First-principles data

DFT (LDA) gives cubic perovskite RbGeBr3 a bulk modulus K of 29 GPa.

rigid-ion Morse (force field) gives rhombohedral Mg2SnGeO6 (#146) a bulk modulus K of 165 GPa.

DFT (LDA) gives cubic GeS (#225) a bulk modulus K of 76 GPa. In the lab, GeS (alpha-SnS type, Pnma) shows a bulk modulus of 40.7 GPa.

MACE-MPA-0 (machine-learned potential) gives orthorhombic SrPbHf2O6 (#25) a bulk modulus K of 149 GPa.

SevenNet-l3i5 (machine-learned potential) predicts that trigonal Mg4GeSiO8 (#156) has a bulk modulus K of 112 GPa.

CHGNet 0.3.0 (machine-learned potential) predicts that Ti2RuFeO6 (R3) has a bulk modulus K of 142 GPa.

CHGNet 0.3.0 (machine-learned potential) gives omega-phase Ti a bulk modulus K of 67 GPa. In the lab, it shows a bulk modulus of 111 GPa (polycrystal, resonant ultrasound).

SevenNet-l3i5 (machine-learned potential) gives Sn3GeSi2 (P3m1) a bulk modulus K of 48 GPa.

DFT (PBEsol) predicts that cubic SnTiO3 (#221) (on the lattice of SnZrO3) has a bulk modulus K of 82 GPa. Experiment gives SnTiO3 (R-3) a bulk modulus of 23 GPa (synchrotron powder diffraction in a diamond anvil cell to 19 GPa).

DFT (LDA) gives zinc blende BP a bulk modulus K of 176 GPa. Experimentally, it has a bulk modulus of 169 GPa.

DFT (PBEsol) gives monoclinic Y6ScAlN8 (#12) a bulk modulus K of 178 GPa.

DFT (LDA) predicts that tetragonal MgIn3 (#123) (started as P4/mmm) has a bulk modulus K of 46 GPa.

PET-OMAD-S (machine-learned potential) predicts that cubic MoTi (#221) has a bulk modulus K of 161 GPa.

DFT (PBE) gives L10 AuAg (P4/mmm) a bulk modulus K of 115 GPa.

DFT (PBEsol) predicts that TaW3 (Cmmm) has a bulk modulus K of 294 GPa.

DFT (PBEsol) predicts that tetragonal RuCuAl2 (#123) has a bulk modulus K of 171 GPa.

PET-OMat-S (machine-learned potential) predicts that tetragonal Fe2CoNi5 (#123) has a bulk modulus K of 178 GPa.

PET-OMAD-S (machine-learned potential) predicts that tetragonal Cu2HgBr4 (#121) has a bulk modulus K of 17 GPa.

vdW-DF-cx gives cubic SnTe a bulk modulus K of 43 GPa. In experiments on it, the bulk modulus is 37.8 GPa (isotropic average of measured elastic constants).

SevenNet-l3i5 (machine-learned potential) gives In5Sc3N8 (P-42m) a bulk modulus K of 126 GPa.

PET-OMat-S (machine-learned potential) predicts that tetragonal IrPtNiAl3 (#99) has a bulk modulus K of 186 GPa.

SevenNet-l3i5 (machine-learned potential) predicts that Lu4Ti3O12 (R-3) has a bulk modulus K of 159 GPa.

DFT (PBE) predicts that rhombohedral BiAl3O6 (#146) has a bulk modulus K of 172 GPa.

MACE-MPA-0 (machine-learned potential) gives B1 InN (on the lattice of HfN) a bulk modulus K of 305 GPa. In experiments on unstrained InN (rocksalt, Fm-3m), the bulk modulus is 170 GPa.